DFT results

| Crystal | Space group | Case | Theory | Remark | Result | experiment |
|---|---|---|---|---|---|---|
| AuHg2InS4 | Pmn21 | - | PBEsol | - | volume 24.5 Å³/atom | - |
| LaCoGe | P4/nmm | (001) in-plane biaxial strain of -2.25%, no out-of-plane cell relaxation | rVV10 | - | magnetic moment 0.12 μB/atom | - |
| Cu3AgCd2Si2Se8 | C2 | - | PBEsol | - | formation energy -0.34 eV/atom | - |
| Re2O2BrCl3 | C2 | - | r2SCAN+rVV10 | - | mean distance from the Re site to its 2 nearest neighbours 1.858 Å | - |
| HfCo6Sn | P4/mmm | - | PBEsol | - | density 10.91 g/cm³; mean distance to the nearest neighbour 2.590 Å; lattice constant a 3.684 Å; lattice constant c 7.299 Å; mean distance from the Co site to its 12 nearest neighbours 2.597 Å | - |
| SrSnF6 | R-3m | - | LDA | doubtful: the cell is unstable against strain in DFT | elastic constant C44 24.26 GPa; Poisson's ratio (Hill average) 0.349; longitudinal speed of sound in a polycrystal 5.098 km/s; transverse speed of sound in a polycrystal 2.455 km/s; elastic Debye temperature 351.6 K | - |
| C6H14N4O6 | P2_1/c | +3% (100) biaxial strain | rVV10 | doubtful | hole mass (harmonic mean over directions) 5.750 m_e | - |
| Sb4SSe3Te2 | R3m | - | LDA | doubtful: it includes the strain energy of another functional's geometry | formation energy -0.22 eV/atom | - |
| VCrPt2 | P4/mmm | - | PBEsol | doubtful: the run may have ended in a false, metastable or unconverged electronic or spin state | formation energy -0.36 eV/atom | - |
| C8H10N2O3 | Cc | - | r2SCAN+D3(BJ) | - | longest distance from N to its first shell of neighbours 1.358 Å | - |
| CuTeAsSe | R3m | - | PET-MAD-S 1.6 (machine-learned potential) | - | volume 26.0 Å³/atom | - |
| Ba3PbO4 | Amm2 | - | Hartree-Fock | - | theoretical band gap 8.99 eV | - |
| VSnS3Se | Pm | - | EV93 | - | theoretical band gap 0.00 eV | - |
| Y6CuAuAl4 | I4/mmm | with the lattice vectors of Sc6CuAuAl4 | HSEsol | - | theoretical band gap 0.00 eV | - |
| Zn3N2 | R-3c | - | PET-MAD-S 1.6 (machine-learned potential) | - | bulk modulus 153 GPa | - |
| In3Ga3AsP5 | Pm | - | HSE06 | - | formation energy -0.33 eV/atom | - |
| RbAlAsH | P63mc | on the lattice of RbAlPH | PET-OMAD-S (machine-learned potential) | - | shear modulus (Hill average) 25.53 GPa; Young's modulus (Hill average) 64.91 GPa; elastic constant C11 91.18 GPa; elastic constant C12 47.23 GPa; elastic constant C13 22.84 GPa; elastic constant C33 69.29 GPa | - |
| fcc Ir | - | -3% (110) biaxial strain | HSE06 | - | theoretical band gap 0.00 eV | unstrained Ir (Fm-3m): band gap = 0 eV (a metal, no gap) |
| LaAuZnAs2 | P3m1 | - | HSEsol | - | theoretical band gap 0.00 eV | - |
| Nb3AlN | Cmcm | with the lattice vectors of Nb3GaN | r2SCAN | - | mean distance to the nearest neighbour 2.270 Å; mean distance from the Al site to its 8 nearest neighbours 2.700 Å | - |
| Ti2SiMoC4 | C2/m | - | PBEsol | - | lowest optical phonon at the zone centre (negative if imaginary) 141.7 cm⁻¹ | - |
| Fe3Pt2Ni3 | P-4m2 | - | SevenNet-l3i5 (machine-learned potential) | - | lowest optical phonon at the zone centre (negative if imaginary) 38.98 cm⁻¹ | - |
| Ti2CoNiSi4 | Pm | - | optPBE-vdW | - | density of states within about 0.2 eV of the Fermi level 0.427 states/eV per atom | - |
| FeCu3 | I4/mmm | - | PBEsol | - | magnetic moment 0.69 μB/atom | - |
| C9H6AuClN3PS3 | P-1 | - | r2SCAN+D4 | - | hole mass (harmonic mean over directions) 2.040 m_e | - |
| TiPtSe2Te2 | P3m1 | - | r2SCAN+D3(BJ) | - | formation energy -0.72 eV/atom | - |
| Pb2SnS3 | Immm | started as Immm | HSE06 | - | formation energy -0.49 eV/atom | - |
| FrKLaAgCl6 | F-43m | - | TM | - | volume 31.9 Å³/atom | - |
| FrK2AgAu2As2 | C2/m | - | PBEsol | - | lowest optical phonon at the zone centre (negative if imaginary) 42.41 cm⁻¹; onset of strong absorption (10 per μm) 1.515 eV; reflectance at 589 nm 40.66 %; refractive index at 589 nm 3.714; extinction coefficient at 589 nm 1.678; refractive index at 193 nm 1.435 | - |
| RhPdIn2 | Fm-3m | - | PBEsol | - | lowest optical phonon at the zone centre (negative if imaginary) 105.9 cm⁻¹ | - |
| MgAs2O6 | P-31m | - | MACE-MPA-0 (machine-learned potential) | - | shear modulus (Hill average) 74.13 GPa; Young's modulus (Hill average) 186.9 GPa; elastic constant C11 327.1 GPa; elastic constant C12 126.7 GPa; elastic constant C13 49.12 GPa; elastic constant C33 164.7 GPa | - |
| D019 Fe3Ge | - | -3.6% (0001) biaxial strain | PBEsol | - | strain normal to the (0001) plane 2.252 % | - |